1. CdHg2Zn2Te5 [Imm2], +1.5% uniaxial strain along [100]: r2SCAN meta-GGA cell volume per atom 32.7 Å3/atom
2. ordered Ge₁.₅Sn₁.₅N₄ [P6̄, hexagonal]: GGA-PBEsol (remark: doubtful) cell volume per atom 14.4 Å3/atom
3. ZnCd₂MgS₄ [R3m, rhombohedral]: SevenNet-0 (machine-learned potential) cell volume per atom 23.8 Å3/atom
4. ordered Sn₀.₂₅Ge₀.₆₂₅Si₀.₁₂₅ [Pm, monoclinic]: SCAN cell volume per atom 25.3 Å3/atom
5. SiCO₄ [Cmmm, orthorhombic]: PBE+D3(BJ) cell volume per atom 7.8 Å3/atom
6. GaIn₂Y₃N₆ [P4mm, tetragonal]: r2SCAN meta-GGA cell volume per atom 13.3 Å3/atom
7. PtHg3Se3Te [P4/mmm]: PET-OMat-S (machine-learned potential) cell volume per atom 23.7 Å3/atom
8. TiY₃N₄ [Pm3̄m, cubic]: GGA-PBEsol cell volume per atom 13.0 Å3/atom
9. CsO₃Cl [Pmn2₁, orthorhombic], (100) in-plane biaxial strain of +1.5%: PET-OMAD-S+D3(BJ) (machine-learned potential) cell volume per atom 18.5 Å3/atom; vs lab value: unstrained CsO3Cl (R3m): volume 19.67 Å³/atom (298 K, diffraction)
10. In₂Zn₃Te₆ [P3m1, trigonal]: PBEsol+D4 cell volume per atom 29.7 Å3/atom
11. MoTiN₂ [P3̄m1, trigonal], (0001) in-plane biaxial strain of +1%: GGA-PBE cell volume per atom 10.0 Å3/atom
12. platinum [Fm3̄m, cubic], at a pressure of 10 GPa: AM05 cell volume per atom 14.5 Å3/atom; vs lab value: Pt (Fm-3m) at ambient pressure: volume 15.09 Å³/atom (diffraction)
13. Zr₂Hf₄CN₅ [Cm, monoclinic]: r2SCAN meta-GGA cell volume per atom 11.8 Å3/atom
14. lithium hydroxide [P4/nmm, tetragonal]: DFT-LDA cell volume per atom 8.0 Å3/atom; vs lab value: volume 9.08 Å³/atom (diffraction)
15. ordered Sn₀.₅Ge₀.₅Te [P4/mmm, tetragonal]: PET-OMat-S (machine-learned potential) cell volume per atom 30.1 Å3/atom
16. Li₂F₃ [R3̄c, rhombohedral]: SevenNet-l3i5 (machine-learned potential) cell volume per atom 9.9 Å3/atom
17. LiSe2NbO7 [Cmcm]: r2SCAN+D3(BJ) cell volume per atom 13.2 Å3/atom
18. ordered RuSe₁.₅Te₀.₅ [P3m1, trigonal]: PBE+D3(BJ) cell volume per atom 20.6 Å3/atom
19. AlGa₂Sb₃ [I4̄m2, tetragonal]: GGA-PBEsol cell volume per atom 28.8 Å3/atom
20. AgInP₂O₆ [C2, monoclinic]: MACE-MPA-0+D3(BJ) (machine-learned potential) cell volume per atom 13.9 Å3/atom
21. GaAu₃Ag₃Sb [R3m, rhombohedral]: GGA-PBEsol cell volume per atom 18.1 Å3/atom
22. NdSmZn₂ [Fm3̄m, cubic]: r2SCAN meta-GGA cell volume per atom 25.4 Å3/atom
23. PbLa₂S₄ [I4̄2d, tetragonal], (110) in-plane biaxial strain of -0.8%: GGA-PBEsol cell volume per atom 23.1 Å3/atom
24. ZnSe [P63/mmc]: PET-OMat-S (machine-learned potential) cell volume per atom 19.6 Å3/atom; vs lab value: ZnSe (F-43m): volume 22.76 Å³/atom (diffraction)